Calculated properties

InGa₅Sb₆ [P3m1] | PET-OMat-S+D3(BJ) (machine-learned potential) | V/N: 29.9 Å³ per atom
LiYTe2 [P4/mmm] | r2SCAN | V/N: 28.8 Å³ per atom
SiO2 [I-4] | PBEsol | V/N: 16.1 Å³ per atom; vs measured: SiO2 (P3221): volume 13.03 Å³/atom (diffraction)
MgCdHg₂Se₄ [Cm] | PBEsol | V/N: 28.0 Å³ per atom
ZrNi₂Si₂ [I4/mmm] | r2SCAN+SOC | V/N: 13.6 Å³ per atom; vs measured: volume 13.61 Å³/atom (diffraction)
MgCdZnO₃ [R3m] | r2SCAN | V/N: 13.2 Å³ per atom
TaRuNiCu [Pmmm] | r2SCAN | V/N: 13.2 Å³ per atom
Na₂AsPS₄ [P1], [001] axis strained uniaxially by -1% | r2SCAN | V/N: 23.3 Å³ per atom